Calculations on cubic ZrNb3C4 [Pm-3m, No. 221] with r2SCAN yield a DOS within ~0.2 eV of E_F of 0.315 states/eV per atom.

With PBEsol, we obtain for trigonal LiHf2N3 [P-3m1, No. 164] an E_form of -1.70 eV per atom.

Calculations on trigonal CrTiAs2 [P-3m1, No. 164] (same cell size and shape as CrHfAs2) with r2SCAN yield a DOS within ~0.4 eV of E_F of 0.610 states/eV per atom, a highest Γ-point phonon frequency of the simulation cell of 273.3 cm^-1 and a highest spin magnetic moment among all atomic sites of 3.266 μ_B.

With SevenNet-l3i5 (machine-learned potential), we obtain for tetragonal Hf3RhCu2 [P4/mmm, No. 123] a V/N of 17.1 A^3/atom.

With TM, we obtain for tetragonal ordered SrS0.25Se0.75 [P4/mmm, No. 123] a harmonic average of the effective mass of holes over crystal directions of 0.476 m₀.

With MACE-MPA-0 (machine-learned potential), we obtain for ZrCuIn [F-43m] (remark: without LO-TO splitting) an ω_max(Γ) of 156 cm^-1.

Calculations on trigonal CsK2I3 [P-3m1, No. 164] with r2SCAN yield a lowest zone-center optical phonon frequency (negative if imaginary) of 38.38 cm^-1.

Calculations on orthorhombic Ti2IrCu5 [C222, No. 21] with rSCAN yield a V/N of 13.0 A^3/atom.

Calculations on tetragonal LuZnAsO [P4/nmm, No. 129] with LAK (remark: doubtful) yield an electron effective mass of 0.29 m₀.

Calculations on GaAlNSb [Pmc21] with HSE06 yield a DOS within ~0.2 eV of E_F of 0.137 states/eV per atom, a G_VRH of 46.07 GPa, a VRH Young's modulus of 118.6 GPa, a Voigt-Reuss-Hill Poisson ratio ν_VRH of 0.287, a speed of sound (longitudinal, polycrystalline) of 5.402 km s⁻¹ and a polycrystalline transverse sound velocity of 2.952 km s⁻¹.

With PBEsol, we obtain for cubic YAuZnIn [F-43m, No. 216] (remark: without LO-TO splitting) an ω_max(Γ) of 163 cm^-1.

With MS2, we obtain for ZrHfGa6 [P4/mmm] an E_form of -0.49 eV per atom.

Calculations on SrLaPd2P2 [P-3m1] with PET-MAD-S 1.6 (machine-learned potential) yield a C44 of 34.78 GPa, a Voigt-Reuss-Hill Poisson ratio ν_VRH of 0.291, a speed of sound (longitudinal, polycrystalline) of 4.376 km s⁻¹, a polycrystalline transverse sound velocity of 2.376 km s⁻¹ and a θ_D^el of 283.6 K.

With PET-OMat-S (machine-learned potential), we obtain for tetragonal LaAuAlSi2 [I4mm, No. 107] a C44 of 44.49 GPa, a Voigt-Reuss-Hill Poisson ratio ν_VRH of 0.342, a speed of sound (longitudinal, polycrystalline) of 4.398 km s⁻¹, a polycrystalline transverse sound velocity of 2.156 km s⁻¹ and a θ_D^el of 265.2 K.

With MS-B86bl, we obtain for tetragonal IrRu [I41/amd, No. 141] a V/N of 13.7 A^3/atom.

With MACE-MPA-0 (machine-learned potential), we obtain for trigonal Ba3SrNb2O9 [P-3m1, No. 164] (uniaxial [11-20] strain of +1%) a V/N of 16.5 A^3/atom. In the lab, unstrained Ba3SrNb2O9 (P63/mmc) shows a volume of 16.33 Å³/atom (diffraction).

With MACE-MPA-0+D3(BJ) (machine-learned potential), we obtain for orthorhombic LiC2N3 [Cmcm, No. 63] (remark: without LO-TO splitting) an ω_max(Γ) of 2272 cm^-1.

Calculations on tetragonal ordered Cd0.8Hg0.2Te [I-4m2, No. 119] with r2SCAN yield an electron effective mass of 0.07 m₀.

With MACE-MPA-0 (machine-learned potential), we obtain for HfTiB4 [Immm] (remark: without LO-TO splitting) an ω_max(Γ) of 794 cm^-1.

With HSE06+BSE, we obtain for chalcopyrite NaPN2 [I-42d, No. 122] an E_b^exc of the direct-exciton ground state of 0.691 eV, a lowest bright exciton energy of 5.611 eV and a n_BSE(589 nm) of 2.006.

With r2SCAN, we obtain for orthorhombic ScNbO4 [Cmc21, No. 36] (remark: doubtful) a harmonic average of the effective mass of holes over crystal directions of 2.355 m₀.

Calculations on triclinic Cu3As2O8 [P-1, No. 2] with HSE06 (remark: not the ground state) yield an E_form of -1.06 eV per atom. As measured, Cu3As2O8 (P21/c) has a formation enthalpy of -1522.6 kJ/mol, or -1.2139 eV/atom (298 K).

With PBEsol, we obtain for NaLiRaSnSe4 [I-4] an electron effective mass of 0.25 m₀.

Calculations on tetragonal LaYV2O8 [I-4m2, No. 119] (under 3 GPa) with PBEsol (remark: without LO-TO splitting) yield an ω_max(Γ) of 910 cm^-1.

With r2SCAN, we obtain for tetragonal ordered MgSe0.5Te0.5 [I-42d, No. 122] a V/N of 29.7 A^3/atom.

With TM, we obtain for ZrS [P4/nmm] (-1.6% biaxial strain in the (110) plane) a DOS within ~0.2 eV of E_F of 0.646 states/eV per atom, an E_strain of 9.985 meV atom⁻¹ and a ⟨σ_∥⟩ (tension positive) of -5.895 GPa.

Calculations on tetragonal SrGaN [P4/nmm, No. 129] with LDA yield an E_form of -1.00 eV per atom.

With LDA, we obtain for hexagonal HfB2 a DOS within ~0.4 eV of E_F of 0.093 states/eV per atom.

Calculations on cubic Fr2CsAuF6 [Fm-3m, No. 225] with HSE06 yield a V/N of 23.7 A^3/atom.

Calculations on trigonal Lu3C2 [P-3m1, No. 164] with PBEsol yield a V/N of 18.2 A^3/atom.

Calculations on orthorhombic Mo4Ir3Pt [Fmm2, No. 42] with PBEsol yield a ρ(300 K) of 10.7 micro-ohm cm.

With r2SCAN, we obtain for tetragonal ordered Sn0.5Si0.5O2 [P-421m, No. 113] a lowest zone-center optical phonon frequency (negative if imaginary) of 160.3 cm^-1.